First-principles data

A15 niobium-germanium | WC (remark: doubtful: it includes the strain energy of another functional's geometry) | enthalpy of formation -0.33 eV/atom
HfSiC2 in P3m1 | GGA-PBEsol | enthalpy of formation -0.07 eV/atom
lead telluride (PbTe) in #63 | GGA-PBEsol | enthalpy of formation -0.33 eV/atom [lab value: PbTe (Fm-3m): formation enthalpy = -70.7 kJ/mol (298 K)]
Al4TeSe2S in P3m1 | LDA (remark: doubtful: it includes the strain energy of another functional's geometry) | enthalpy of formation -0.62 eV/atom
AlGaP2 in P3m1 | GGA-PBEsol | enthalpy of formation -0.49 eV/atom
PbSnHf2O6 in P4/mmm | LAK (remark: doubtful: it includes the strain energy of another functional's geometry) | enthalpy of formation -2.78 eV/atom
VWO5 in I4mm | GGA-PBE | enthalpy of formation -2.12 eV/atom
Co9Al2Ge in #164 | SevenNet-l3i5 (machine-learned potential) | enthalpy of formation -0.19 eV/atom
KScNb2O6 in #38 | SevenNet-0 (machine-learned potential) | enthalpy of formation -2.53 eV/atom
AgVTe2 in #166 | RPBE (remark: not the ground state; doubtful: it includes the strain energy of another functional's geometry) | enthalpy of formation -0.09 eV/atom
Nb3Al3C5 in P63/mmc | GGA-PBEsol | enthalpy of formation -0.32 eV/atom
HfReS2Se2 in #156 | r²SCAN (remark: doubtful: it includes the strain energy of another functional's geometry) | enthalpy of formation -0.81 eV/atom
o-hafnium oxide in #29 | LAK (remark: doubtful: it includes the strain energy of another functional's geometry) | enthalpy of formation -3.92 eV/atom [lab value: HfO2 (phase not stated): formation enthalpy = -273.6 kcal/mol (298.15 K, combustion calorimetry)]
Ti3Se2Te4 in #156 | r2SCAN+rVV10 (remark: doubtful: it includes the strain energy of another functional's geometry) | enthalpy of formation -0.97 eV/atom
Co3Cu3Sn2 in R3m | LDA | enthalpy of formation 0.17 eV/atom
CdZn2O3 in #156 | GGA-PBE | enthalpy of formation -1.23 eV/atom
Ni2Ag3Cu2Ga in #47 | SCAN (remark: doubtful: it includes the strain energy of another functional's geometry) | enthalpy of formation 0.08 eV/atom
Ti2W2AlC3 in #156 | r²SCAN | enthalpy of formation -0.50 eV/atom
In3AlPAs3 in Pm | SCAN (remark: doubtful: it includes the strain energy of another functional's geometry) | enthalpy of formation -0.40 eV/atom
osmium diselenide (OsSe2) in #58 | SevenNet-l3i5+D3(BJ) (machine-learned potential) | enthalpy of formation -0.21 eV/atom [lab value: OsSe2 (Pa-3): formation enthalpy = -136 kJ/mol (powder, 298 K, torsion effusion decomposition pressures)]
FeNi3AgAl3 in #99 | LDA | enthalpy of formation -0.43 eV/atom
ZrMo7Si8 in #47 | LDA (remark: doubtful: it includes the strain energy of another functional's geometry) | enthalpy of formation -0.15 eV/atom
Y2CoIn8 in #123 | GGA-PBE | enthalpy of formation -0.32 eV/atom
HfTiSi2 in Cmmm | r²SCAN (remark: doubtful: it includes the strain energy of another functional's geometry) | enthalpy of formation -0.45 eV/atom